Compound; Symmetry; Case; Theory; Remark; V/N [Å³ per atom]; experimental value
Be5STe4; R3m; +2% biaxial strain in the (10-10) plane; hybrid DFT (HSE06); -; 21.3; -
NaBi2TaO6; R3; -3% biaxial strain in the (10-10) plane; AM05; -; 14.0; -
Ti4AlSn; C2/m; -; rev-vdW-DF2; -; 17.3; -
BaSrSb; P4/nmm; -; PET-OMat-S (machine-learned potential); -; 41.5; -
Li2CsBr3; P-4m2, tetragonal; -; PET-OMAD-S (machine-learned potential); -; 28.9; -
InY; R-3m, rhombohedral; -; DFT (LDA); -; 24.4; InY (Pm-3m): volume 27.65 Å³/atom (diffraction)
Ni2YSiP; I4mm, tetragonal; -; r2SCAN+rVV10; -; 14.2; -
Al2Li2Te3Se; C2, monoclinic; -; DFT-PBEsol; -; 27.7; -
Ti2HfSiO8; Cmm2, orthorhombic; under 6 GPa pressure; DFT-PBEsol; -; 10.0; -
SnLiP; P3m1, trigonal; -; r2SCAN+rVV10; -; 22.2; -
WRu3; P63/mmc; -; MS0; -; 13.9; -
Li5AlO4 (pentalithium aluminate); P2/m, monoclinic; -; DFT (r2SCAN); -; 7.8; Li5AlO4 (Pmmn): volume 9.35 Å³/atom (diffraction)
AuSrSi; I-4m2, tetragonal; -; rev-vdW-DF2; -; 24.2; -
Al4GeO8; C2/m, monoclinic; -1% axial strain in the [100] direction; rigid-ion Morse (force field); -; 9.5; -
calcium metagermanate perovskite; Pnma, orthorhombic; +0.5% axial strain in the [001] direction; DFT-PBEsol; -; 10.4; unstrained CaGeO3 (Pnma): volume 10.32 Å³/atom (diffraction)
CoFeMn2Y2Ge4; C222, orthorhombic; -; DFT (r2SCAN); -; 17.1; -
ZnPdRhAl; Imm2, orthorhombic; -; MACE-MPA-0 (machine-learned potential); -; 14.0; -
SnCu4Sb; P4/mmm, tetragonal; -; r2SCAN+SOC; -; 16.0; -
InGa6P7; R3m; -1% biaxial strain in the (0001) plane; GFN1-xTB (tight binding); -; 22.5; -
TiSc2Mg; P4/mmm, tetragonal; -; MACE-MPA-0 (machine-learned potential); doubtful: it relaxed to a cell whose proportions differ from the given one's by over 8%; 22.0; -
PtHf2S3Se3; P3m1, trigonal; -; vdW-DF3-opt2; -; 22.1; -
CdZn3Ru2Ti6; I4mm, tetragonal; -; DFT-PBEsol; -; 15.2; -
Bi4SnS7; P-3m1, trigonal; +2.4% axial strain in the [11-20] direction; r2SCAN+rVV10; -; 26.0; -
Bi2SrO4; C2/m, monoclinic; +1% axial strain in the [001] direction; rVV10; -; 18.6; -
CuPd7; Fm-3m, cubic; -; GFN1-xTB (tight binding); -; 15.5; -
MoWNbTa; I4/mmm, tetragonal; -; DFT (r2SCAN); -; 16.7; -
GaTaTiC; P-3m1, trigonal; ε_biax = +3% in the (0001) plane; hybrid DFT (HSE06); -; 14.4; -
L21 AlCu2Ti; -; -3% axial strain in the [110] direction; DFT-PBEsol; -; 13.1; unstrained AlCu2Ti (Fm-3m): volume 13.66 Å³/atom (diffraction)
AgLuOSe; P4/nmm, tetragonal; -; hybrid DFT (HSE06); -; 17.9; -
Ir (iridium); I4/mmm, tetragonal; -; GFN1-xTB (tight binding); -; 15.5; Ir (Fm-3m): volume 14.15 Å³/atom (diffraction)
In2AuPd; P-3m1, trigonal; -; DFT (r2SCAN); -; 21.2; -
Ba2GeTe2F2; P-4m2, tetragonal; -; LC-ωPBE; -; 29.1; -